Calculated properties

PBEsol predicts that tetragonal Fe$_2$ZrSi$_2$ (I4/mmm) (-2.4% (001) biaxial strain) has a cell length a of 3.716 Å, a unit cell dimension c of 9.567 Å, a mass per unit volume of 6.514 g/cc, an average nearest-neighbor distance of 2.350 Å, a shortest center-to-vertex distance in the Fe coordination polyhedron of 2.217 Å and a d$_{max}$ from Fe to its first coordination shell of 2.217 Å.

r²SCAN predicts that Pt3PdGeSi3 (Pm) (+1.5% biaxial strain in the (010) plane) has a DOS near E$_F$ (about ±0.2 eV) of 0.252 states/eV per atom.

PBEsol predicts that B3 AlSb has a cell length a of 6.168 Å, a mass per unit volume of 4.210 g/cc, an average nearest-neighbor distance of 2.671 Å, a shortest center-to-vertex distance in the Al coordination polyhedron of 2.671 Å and a d$_{max}$ from Al to its first coordination shell of 2.671 Å. In experiments on it, a = 6.14 Å (300 K) and the density is 4.218 g/cm³ (sphalerite).

LDA predicts that tetragonal Ti$_2$CoCu (P4/mmm) (-0.5% (100) biaxial strain) has a DOS near E$_F$ (about ±0.2 eV) of 1.309 states/eV per atom and an average v$_F$ of 2.465 10⁵ m/s.

PBE gives orthorhombic ZrO$_2$ (Pbcn) a volume of 12.7 Å³ per atom. Measurements on ZrO2 (P21/c) find a volume of 11.74 Å³/atom (diffraction).

PBE gives rhombohedral PbLa$_2$ZrO$_6$ (R32) a m$_e$* of 1.76 mₑ.

WC gives Co4B3 (C2/c) a computed band gap of 0.00 eV.

PET-OMAD-S (machine-learned potential) predicts that monoclinic Y$_2$ScGaAlN$_5$ (Cm) (+1.5% [100] uniaxial strain) has a volume of 11.8 Å³ per atom.

PBEsol gives monoclinic Pb$_3$ZrTi$_2$O$_9$ (Pm) (remark: doubtful) a m$_e$* of 1.01 mₑ.

r²SCAN predicts that tetragonal TlCu$_4$S$_3$ (P4/mmm) has a DOS near E$_F$ (about ±0.2 eV) of 0.457 states/eV per atom.

GFN1-xTB (tight binding) predicts that fluorite-type CoSi$_2$ (Fm$\bar{3}$m) has a bulk modulus B$_0$ of 174 GPa. Measurements on CoSi2 (Fm-3m) find a bulk modulus of 158 GPa (298 K, 660 A film on Si(100), from fitted C11 and C12, Brillouin scattering).

PBEsol+D3(BJ) predicts that cubic LaHg$_3$ (Pm$\bar{3}$m) has a volume of 24.4 Å³ per atom.